Crystal	Space group	Case	Theory	Calculated energy band gap [eV]	experimental value
erniggliite (Tl2As2SnS6)	-	ε_biax = +1.2% in the (0001) plane	HSE06@PBE	1.49	unstrained Tl2As2SnS6 (P-3): optical gap = 1.68 eV (at an unstated temperature, by diffuse reflectance)
Cu2InAlO4	P-3m1	-	HSEsol	2.02	-
Nb4AgLuO12	P-1	in the unit cell of LuAgV4O12	vdW-DF-C09	1.94	-
alpha-Mg	-	under 8 GPa pressure	RPBE+D3	0.00	Mg (hex, P63/mmc) at ambient pressure: band gap = 0 eV (a metal, no gap)
AlIn2P3	P3m1	-	GW (G₀W₀@PBE)	1.78	-
AgBaAs	P6_3/mmc	+1.5% strain applied along the [0001] axis	PBE+D4	0.00	-
β-quartz GeO2	-	-	LDA	3.16	GeO2 (rutile, P42/mnm): band gap = 4.68 eV (10 K, optical absorption)
Sn3S2Se4	P3m1	-0.75% strain applied along the [1-100] axis	HSE06@PBE	1.21	-
L12 Ni3Ge	-	in the unit cell of Ni3Mn	GGA-PBE	0.00	-
NiMnInAl	P4/mmm	-	WC	0.00	-
ordered SrZr0.5Hf0.5O3	Amm2	under 4 GPa pressure	GW (G₀W₀@PBE)	5.14	-
MoZrN2	P-6m2	ε_biax = +1% in the (10-10) plane	r2SCAN+rVV10	0.00	-
InGaN2	P3m1	P3m1 order with 12% unlike pairs	GGA-PBEsol	0.00	In0.5Ga0.5N (alloy, wurtzite, P63mc): band gap = 1.75 eV (film, 295 K, optical absorption)
Sn2Ba3Te7	I4/mmm	-	GGA-PBEsol	0.00	-
beta-GaInO3	-	under 10 GPa pressure	GLLB-SC	3.94	GaInO3 (β-Ga2O3 type, C2/m) at ambient pressure: band gap = 3.3 eV (approximate)
ordered Mo0.5W0.5N	P-6m2	-	GGA-PBE	0.00	-
PtRu3	Imm2	+2.25% biaxial strain parallel to (001), zero out-of-plane strain	r²SCAN	0.00	-
SiO2	C2/c	-	HSE06@PBE	7.42	SiO2 (quartz, P3121): band gap = 9.0 eV (approximate)
ordered Ba0.5Sr0.5Zr0.5Ti0.5O3	F-43m	-	r²SCAN	2.85	-
Ni2Pd	P-3m1	-	TPSS	0.00	-
ordered Si0.5Ge0.25Sn0.25	Pmm2	under +3% shear between [100] and [001]	PBE0	1.12	-
ordered Rb0.5K0.5H	P4/mmm	-	PBE0	4.57	-
In4TeSeS2	R3m	+3.38% shear strain between [1-100] and [0001]	PBE+D3(BJ)	0.24	-
Y2InGaO6	P-6m2	at 1.5 GPa	HSE06@PBE	3.73	-